Crystal; Space group; Case; expt.; Functional; Remark; Result
fcc palladium; -; pressure: 6 GPa; Pd (Fm-3m) at ambient pressure: volume = 14.71 Å³/atom (diffraction); MEAM (force field); -; volume per atom 14.3 Å3/atom
InN; F-43m; -; electron mobility = 220 cm²/(V s) (zincblende, 300 K); PBEsol on HSE06 bands + spin-orbit coupling; -; electron mobility (directional average, 300 K) 10420 cm² V⁻¹ s⁻¹
Ti2CuGa; I4/mmm; -; -; PBEsol; -; "density of states N(E) averaged over approximately E_F ± 0.2 eV 1.081 states/eV per atom; ⟨v_F⟩ 3.187 10⁵ m/s; Hill shear modulus 42.48 GPa; Young's modulus E in the Hill approximation 115.5 GPa; C11 185.3 GPa; C12 90.51 GPa"
C; R-3m; -3% biaxial strain in the (0001) plane; unstrained C (hexagonal diamond (lonsdaleite, 2H), P63/mmc): density = 3.52 g/cm³ (theoretical density from lattice constants); rev-vdW-DF2; -; "unit-cell edge length a 2.391 angstrom; unit-cell parameter c 20.08 angstrom; theoretical density 2.408 g/cm³; avg. NN distance r_NN 1.380 angstrom; shortest center-to-vertex distance in the C coordination polyhedron 1.380 angstrom; longest C bond length in the first coordination shell 1.380 angstrom"
c-boron arsenide; -; -; thermal conductivity = 1320 W/(m K) (295 K); PBEsol; -; "lattice thermal conductivity at 300 K, averaged over x, y and z 1182 W m-1 K-1; κ_l,avg (300 K, no isotope scattering) 1355 W m-1 K-1"
rock-salt silver bromide; Fm-3m; -; band gap = 2.71 eV (indirect); HSE06@PBE; -; calculated E_g 1.94 eV
CoRuAl2; P4/mmm; 1/1 superlattice; -; PET-OMat-S (machine-learned potential); -; bulk modulus B_0 180 GPa
Li2AuSn; F-43m; -; -; optB88-vdW; -; "density of states N(E) averaged over approximately E_F ± 0.2 eV 0.258 states/eV per atom; ⟨v_F⟩ 10.45 10⁵ m/s"
NbW2CN2; P-6m2; -; -; PBE; -; formation energy per atom -0.57 eV/atom
TiHfCP; P4/mmm; -; -; PBEsol; -; volume per atom 14.0 Å3/atom
6H-SiC; P63mc; +0.8% biaxial strain in the (11-20) plane; unstrained SiC (6-layer polytype, P63mc): volume = 10.36 Å³/atom (diffraction); PET-OMAD-S+D3(BJ) (machine-learned potential); -; volume per atom 10.3 Å3/atom
2H-aluminum nitride; -; +2% (0001) biaxial strain; -; MEAM (force field); -; "strain energy E_s 8.404 meV per atom; average in-plane stress (tensile positive) 5.891 GPa"
zinc-blende ZnSe; -; +1.5% (001) biaxial strain; unstrained ZnSe (zincblende, F-43m): hole mass = 0.6 m_e (300 K); AM05; -; "orientationally averaged effective hole mass (harmonic average) 0.226 m0; strain energy E_s 2.187 meV per atom; average in-plane stress (tensile positive) 0.981 GPa"
YAg; Pm-3m; -; -; PBEsol; without LO-TO splitting; top zone-centre optical mode 124 cm-1
InGaAl2N4; I-42m; -; -; PET-OMAD-S+D3(BJ) (machine-learned potential); -; formation energy per atom -0.93 eV/atom
ScAu2; I4/mmm; -; -; r2SCAN; -; bulk resistivity at room temperature 10.1 μΩ cm